Computed values

TlTiVO5 (P212121) by r²SCAN+U -> r2SCAN+U phonon thermal conductivity in the a direction at 300 K from Boltzmann transport theory 1.26 W m⁻¹ K⁻¹, r2SCAN+U phonon thermal conductivity in the b direction at 300 K from the Boltzmann transport equation 2.25 W m⁻¹ K⁻¹, κ_L along c at 300 K (r2SCAN+U, phonon BTE) 0.39 W m⁻¹ K⁻¹, phonon thermal conductivity κ_ph in the direction where it is highest, from the Boltzmann equation with r2SCAN+U at 300 K 2.25 W m⁻¹ K⁻¹, thermal-conductivity-weighted median phonon mean free path Λ_50 at 300 K (Boltzmann transport, r2SCAN with Hubbard U) 1.5 nm, r2SCAN+U BTE mean phonon thermal conductivity at 300 K neglecting phonon-isotope scattering 1.31 W m⁻¹ K⁻¹
Ti₃V₂O₉ (C2/c) by r²SCAN+U (remark: without scattering by spins) -> r2SCAN+U phonon thermal conductivity in the a direction at 300 K from Boltzmann transport theory 6.60 W m⁻¹ K⁻¹, r2SCAN+U phonon thermal conductivity in the b direction at 300 K from the Boltzmann transport equation 6.36 W m⁻¹ K⁻¹, κ_L along c at 300 K (r2SCAN+U, phonon BTE) 6.62 W m⁻¹ K⁻¹, phonon thermal conductivity κ_ph in the direction where it is highest, from the Boltzmann equation with r2SCAN+U at 300 K 6.91 W m⁻¹ K⁻¹, r2SCAN+U BTE mean phonon thermal conductivity at 300 K neglecting phonon-isotope scattering 6.58 W m⁻¹ K⁻¹
tetragonal SrMoO₄ by r²SCAN+U -> r2SCAN+U phonon thermal conductivity in the a direction at 300 K from Boltzmann transport theory 3.88 W m⁻¹ K⁻¹, r2SCAN+U phonon thermal conductivity in the b direction at 300 K from the Boltzmann transport equation 3.88 W m⁻¹ K⁻¹, κ_L along c at 300 K (r2SCAN+U, phonon BTE) 3.33 W m⁻¹ K⁻¹, phonon thermal conductivity κ_ph in the direction where it is highest, from the Boltzmann equation with r2SCAN+U at 300 K 3.88 W m⁻¹ K⁻¹, thermal-conductivity-weighted median phonon mean free path Λ_50 at 300 K (Boltzmann transport, r2SCAN with Hubbard U) 16.4 nm, r2SCAN+U BTE mean phonon thermal conductivity at 300 K neglecting phonon-isotope scattering 3.75 W m⁻¹ K⁻¹ [experiment: thermal conductivity 4.2 W/(m K) (in the basal plane, 300 K), thermal conductivity 4.2 W/(m K) (tetragonal, single crystal, along c, 300 K)]
Lu₃BiMo₂O₁₂ (P2) by r²SCAN+U -> r2SCAN+U phonon thermal conductivity in the a direction at 300 K from Boltzmann transport theory 1.71 W m⁻¹ K⁻¹, r2SCAN+U phonon thermal conductivity in the b direction at 300 K from the Boltzmann transport equation 1.82 W m⁻¹ K⁻¹, κ_L along c at 300 K (r2SCAN+U, phonon BTE) 1.68 W m⁻¹ K⁻¹, phonon thermal conductivity κ_ph in the direction where it is highest, from the Boltzmann equation with r2SCAN+U at 300 K 1.83 W m⁻¹ K⁻¹, thermal-conductivity-weighted median phonon mean free path Λ_50 at 300 K (Boltzmann transport, r2SCAN with Hubbard U) 23.4 nm, r2SCAN+U BTE mean phonon thermal conductivity at 300 K neglecting phonon-isotope scattering 1.71 W m⁻¹ K⁻¹
CuBe₂CoO₄ (I-4) by r²SCAN+U (remark: without scattering by spins) -> r2SCAN+U phonon thermal conductivity in the a direction at 300 K from Boltzmann transport theory 12.17 W m⁻¹ K⁻¹, r2SCAN+U phonon thermal conductivity in the b direction at 300 K from the Boltzmann transport equation 12.17 W m⁻¹ K⁻¹, κ_L along c at 300 K (r2SCAN+U, phonon BTE) 10.90 W m⁻¹ K⁻¹, phonon thermal conductivity κ_ph in the direction where it is highest, from the Boltzmann equation with r2SCAN+U at 300 K 12.17 W m⁻¹ K⁻¹, r2SCAN+U BTE mean phonon thermal conductivity at 300 K neglecting phonon-isotope scattering 11.83 W m⁻¹ K⁻¹
SmMoO₃ (R-3) by r²SCAN+U (remark: without scattering by spins) -> r2SCAN+U phonon thermal conductivity in the a direction at 300 K from Boltzmann transport theory 6.08 W m⁻¹ K⁻¹, r2SCAN+U phonon thermal conductivity in the b direction at 300 K from the Boltzmann transport equation 6.08 W m⁻¹ K⁻¹, κ_L along c at 300 K (r2SCAN+U, phonon BTE) 7.21 W m⁻¹ K⁻¹, phonon thermal conductivity κ_ph in the direction where it is highest, from the Boltzmann equation with r2SCAN+U at 300 K 7.21 W m⁻¹ K⁻¹, r2SCAN+U BTE mean phonon thermal conductivity at 300 K neglecting phonon-isotope scattering 6.56 W m⁻¹ K⁻¹
NaFePtO₄ (P2₁/c) by r²SCAN+U (remark: without scattering by spins) -> r2SCAN+U phonon thermal conductivity in the a direction at 300 K from Boltzmann transport theory 10.30 W m⁻¹ K⁻¹, r2SCAN+U phonon thermal conductivity in the b direction at 300 K from the Boltzmann transport equation 7.82 W m⁻¹ K⁻¹, κ_L along c at 300 K (r2SCAN+U, phonon BTE) 6.94 W m⁻¹ K⁻¹, phonon thermal conductivity κ_ph in the direction where it is highest, from the Boltzmann equation with r2SCAN+U at 300 K 10.34 W m⁻¹ K⁻¹, r2SCAN+U BTE mean phonon thermal conductivity at 300 K neglecting phonon-isotope scattering 8.37 W m⁻¹ K⁻¹
LiNiCr(PO₄)₂ (Pmn2₁) by r²SCAN+U (remark: without scattering by spins) -> r2SCAN+U phonon thermal conductivity in the a direction at 300 K from Boltzmann transport theory 10.96 W m⁻¹ K⁻¹, r2SCAN+U phonon thermal conductivity in the b direction at 300 K from the Boltzmann transport equation 7.49 W m⁻¹ K⁻¹, κ_L along c at 300 K (r2SCAN+U, phonon BTE) 10.77 W m⁻¹ K⁻¹, phonon thermal conductivity κ_ph in the direction where it is highest, from the Boltzmann equation with r2SCAN+U at 300 K 10.96 W m⁻¹ K⁻¹, r2SCAN+U BTE mean phonon thermal conductivity at 300 K neglecting phonon-isotope scattering 9.83 W m⁻¹ K⁻¹